Formula, Space group, System, Functional, Calculated band gap [eV], expt.
K₂SnSeTe, #11, -, DFT-HSE06, 1.28, -
4H-Ag, -, -2.4% uniaxial strain parallel to [112̄0], DFT-HSE06, 0.00, "unstrained Ag (Fm-3m): band gap = 0 eV (a metal, no gap)"
ZrGe, #63, under biaxial strain of +1.5% in the (001) plane, SCAN, 0.00, "unstrained ZrGe (Pnma): band gap = 0 eV (metallic, no gap)"
Ba₂AuCu, #160, -1.2% uniaxial strain parallel to [11̄00], DFT-HSE06, 0.00, -
AuMgCuZn, F-43m, -, HSEsol, 0.00, -
SrSnO₃, #12, -, DFT-HSE06, 3.89, "SrSnO3 (perovskite, Pnma): optical gap = 4.06 eV"
Cu₂InGaS₄, #82, -, GW (G0W0 from PBEsol), 2.45, -
Te₂As₂Se, #166, -, r2SCAN+D3(BJ), 0.61, Te2As2Se (amorphous): optical gap = 0.89 eV (optical absorption edge)